Computed values

tetragonal AgPN2 (I-42d, tetragonal) | LDA | calculated bandgap: 2.11 eV
trigonal RbScSbH (P3m1, trigonal) | r²SCAN | static dielectric constant: 9.3
tetragonal ordered CuAl0.5Ga0.5Se2 (I-4, tetragonal) | PBEsol | lowest zone-center optical phonon frequency (negative if imaginary): 62.42 cm⁻¹
triclinic ordered Mg0.5Cd0.5GeP1.5As0.5 (P1, triclinic), +1.5% uniaxial strain along [010] | rVV10 | calculated bandgap: 0.93 eV
cubic Hg3PbSe4 (P-43m, cubic) | LDA | bulk modulus B: 51 GPa
tetragonal Sb2Al3As5 (I-4m2, tetragonal), at 3 GPa | r²SCAN | lowest zone-center optical phonon frequency (negative if imaginary): -36.73 cm⁻¹
trigonal LaCu2InO4 (P-3m1, trigonal), -1.5% biaxial strain in the (0001) plane | SevenNet-0 (machine-learned potential) | lowest zone-center optical phonon frequency (negative if imaginary): 27.90 cm⁻¹
Hg3SSe2 (P3m1), at 2 GPa | r²SCAN (remark: without LO-TO splitting) | highest phonon wavenumber at q = 0 (without LO–TO splitting): 278 cm⁻¹
tetragonal AgHg2InS4 (I-42m, tetragonal), +1% uniaxial strain along [001] | HSE06 | cell volume per atom: 25.4 Å³ per atom
trigonal PbP (P-3m1, trigonal) | LDA | cell volume per atom: 23.1 Å³ per atom
orthorhombic TaRh2B4 (Immm, orthorhombic), +1.5% uniaxial strain along [001] | r²SCAN | cell volume per atom: 9.5 Å³ per atom
trigonal ordered Ga2.5In1.5N3As (P3m1, trigonal) | HSE06 | ΔHf: -0.09 eV/atom
cubic antiperovskite Ca3GeO (Pm-3m), +0.75% uniaxial strain along [001] | SCAN0 | cell volume per atom: 20.9 Å³ per atom; vs lab value: unstrained Ca3GeO (Pm-3m): volume 21.14 Å³/atom (diffraction)
orthorhombic LaScGa2 (Cmmm, orthorhombic) | PBEsol (remark: doubtful: it relaxed to a cell whose proportions differ from the given one's by over 8%) | cell volume per atom: 21.6 Å³ per atom
rhombohedral ordered In0.6Al0.4P0.4As0.6 (R3m, rhombohedral) | r²SCAN | cell volume per atom: 25.1 Å³ per atom
orthorhombic Hf3MoC4 (Cmmm, orthorhombic) | r²SCAN+rVV10 | density of states within about 0.2 eV of the Fermi energy: 0.358 states/eV per atom